| Formula | Space group | System | Theory | Result | expt. |
|---|---|---|---|---|---|
| Ag3VSSe3 | R3m, No. 160 | - | optB88-vdW | calculated minimum vertical band gap 0.835 eV | - |
| In4SiO8 | C2/m | at 8 GPa | DFT-HSE06 | calculated minimum vertical band gap 3.188 eV | - |
| BaPbMo2O8 | I-4, No. 82 | - | DFT-HSE06 | calculated minimum vertical band gap 4.880 eV; hole conductivity effective mass (directional harmonic mean) 2.361 m₀ | - |
| BaAlBO3F2 | P6_3/m, No. 176 | at 8 GPa | DFT-HSE06 | calculated minimum vertical band gap 9.057 eV | BaAlBO3F2 (P-62c) at ambient pressure: optical gap 7.52 eV (UV absorption edge) |